Computed values

At the optB86b-vdW level, substitutional Mg on the Si site (MgSi) in cubic BaSi₂ (1 in 16) (remark: doubtful: it includes the strain energy of another functional's geometry) shows a substitution energy of 0.6 eV.
At the PBEsol+SOC level, a cubic AlIrMn₂(110) slab (F4̄3m, cubic) (4.1 Å film) shows a net moment of 2.1 μB/atom.
At the optPBE-vdW level, orthorhombic TiBr₂I (Ama2, orthorhombic) shows an energy of formation of -1.4 eV/atom.
According to r2SCAN+rVV10, orthorhombic HfTe₅ (Cmcm, orthorhombic) has a lattice constant a of 4.000 Å, a lattice constant b of 14.73 Å and a lattice constant c of 13.66 Å. In experiments on it, a = 3.974, b = 14.492, c = 13.73 Å (diffraction, on the paper's own axes).
According to LDA, Pb substituting for Bi (site 2 of 2) in BaBiO3 (R3) (1 in 8) has a net spin moment of the cell of 0.998 μB and a largest spin moment on one atom of 0.062 μB.
According to r2SCAN+SOC, substitutional Zn on the Cd site (ZnCd) (site 4 of 6) in rhombohedral HgCd₆Se₇ (R3m, rhombohedral) (1 in 18) (remark: doubtful: it includes the strain energy of another functional's geometry) has a substitution energy of -0.1 eV.
According to LDA (VWN), substitutional Sb on the Rh site (SbRh) in L12 Rh₃Ti (1 in 24) has a density of states within about 0.4 eV of the Fermi level of 0.802 states/eV per atom.
According to r2SCAN, a trigonal Al₂Cu₂Pt(112̄0) slab (P3m1, trigonal) (8.1 Å film) has a mean distance to the nearest neighbour of 2.456 Å, a distance between the film's outermost nuclei of 6.269 Å and a shortest distance between two atoms of 2.371 Å.
At the PBEsol level, substitutional Sn on the P site (SnP) in monoclinic SrPS₃ (P2₁/c, monoclinic) (12.5% Sn) shows a net spin moment of the cell of 1 μB and a largest spin moment on one atom of 0.092 μB.
According to HSE06, orthorhombic KCsC₂ (Pnma, orthorhombic) has a volume of 28 Å³/atom.
At the PET-OMAD-S (machine-learned potential) level, La2WMoC3 (Cm) shows an energy of formation of -0.2 eV/atom.
According to MVS, an orthorhombic AgCsSe₄(010) slab (P2₁2₁2₁, orthorhombic) (8.9 Å film) (remark: doubtful: the cell's symmetry or starting geometry may have kept it from a lower structure) has an electron affinity of 3.9 eV.
According to r2SCAN+rVV10, Hf substituting for Sc in Sc2MnPd9 (P4/mmm) (1 in 4) has a substitution energy of -0.2 eV.
At the HSE06 level, a monoclinic VGe₂O₆(001) slab (C2/c, monoclinic) (10.4 Å film) (remark: doubtful: the run may have ended in a false, metastable or unconverged electronic or spin state) shows a work function of 7.4 eV.
At the HSE06 level, P substituting for S (next to 2 Hg and 4 Mg) in Mg3HgS4 (Cmmm) (1 in 16) shows a calculated gap between filled and empty levels of 0.000 eV.
According to HSE06, the (101) surface of IrCoGe4 (P4/mmm) (6.6 Å film) has a density of states within about 0.2 eV of the Fermi level of 0.400 states/eV per atom.
At the PET-OMat-S (machine-learned potential) level, tetragonal Cu₂Ni₈Co₂WMo₃ (I4/mmm, tetragonal) shows an energy of formation of 0.2 eV/atom.
At the optB86b-vdW level, Pb substituting for Ca in Ca2SnO4 (Pbam) (1 in 8) shows a calculated widest gap near the Fermi level of 2.200 eV and a calculated gap between filled and empty levels of 2.200 eV. As measured, undoped Ca2SnO4 (Pbam) has a band gap of 5.05 eV.
According to GFN1-xTB (tight binding), substitutional N on the C site (NC) (site 6 of 8) in orthorhombic Si₃C₄ (Imm2, orthorhombic) (6.25% N) has a density of states within about 0.4 eV of the Fermi level of 0.034 states/eV per atom.
At the HSE06 level, substitutional Cd on the In site (CdIn) in tetragonal InSc₂Mg (P4/mmm, tetragonal) (1 in 8) shows a density of states within about 0.4 eV of the Fermi level of 0.552 states/eV per atom.
According to r2SCAN, a hexagonal Ir₃Cr(0001) slab (P6₃/mmc, hexagonal) (6.4 Å film) (remark: doubtful) has a work function of 5.2 eV.
According to r2SCAN, substitutional Ni on the Co site (NiCo) in rhombohedral Al₉CoRuMo (R3, rhombohedral) (1 in 4) has a lattice constant a of 4.867 Å, a lattice constant c of 25.38 Å and a mean distance from the doped site to its 12 nearest neighbours of 2.679 Å.
According to LDA, a rhombohedral TiCaO₃(101̄1) slab (R3̄, rhombohedral) (13.1 Å film) has an electron affinity of 1.7 eV.
According to r2SCAN, substitutional Pd on the Ni site (PdNi) in tetragonal NiNa₂H₄ (I4/mmm, tetragonal) (1 in 9) has a lattice constant a of 3.470 Å, a lattice constant c of 11.35 Å, a mean distance from the doped site to its 6 nearest neighbours of 1.818 Å and a change in volume per atom of 1.689 %.
At the PET-MAD-S 1.6 (machine-learned potential) level, cubic La₄Si₃ (I4̄3d, cubic) shows a shear modulus (Hill average) of 29.05 GPa, a Young's modulus (Hill average) of 75.08 GPa, an elastic constant C11 of 105.0 GPa, an elastic constant C12 of 37.94 GPa, an elastic constant C44 of 26.39 GPa and a Poisson's ratio (Hill average) of 0.292.
At the PET-MAD-S 1.6 (machine-learned potential) level, tetragonal BaLi₂SiTe₄ (I4̄2m, tetragonal) shows a volume of 32 Å³/atom.
According to r2SCAN, the (010) surface of BeZnSe2 (Pmc21) (13.2 Å film) has an electron affinity of 3.0 eV.
At the r2SCAN level, trigonal Ir₃Sc₃Ge₂Si (P31m, trigonal) shows a lattice constant a of 6.647 Å and a lattice constant c of 3.778 Å.
According to HISS+SOC, cubic InZnAuSc (F4̄3m, cubic) (remark: doubtful) has a density of states within about 0.2 eV of the Fermi level of 0.260 states/eV per atom and a mean Fermi velocity of 9.586 10⁵ m/s.
According to HSE06, tetragonal BiSc₃Te₂ (I4/mmm, tetragonal) (remark: doubtful: it includes the strain energy of another functional's geometry) has an energy of formation of -1.1 eV/atom.
At the r2SCAN level, substitutional Ir on the Sr site (IrSr) in perovskite FeSrO₃ (1 in 8) shows a density of states within about 0.4 eV of the Fermi level of 0.187 states/eV per atom, a spin polarisation near the Fermi level of 39.81 %, a net spin moment of the cell of 33 μB and a largest spin moment on one atom of 3.679 μB.
According to HSE06, orthorhombic Bi₂SnBa (Cmcm, orthorhombic) (remark: doubtful) has a density of states within about 0.2 eV of the Fermi level of 0.352 states/eV per atom.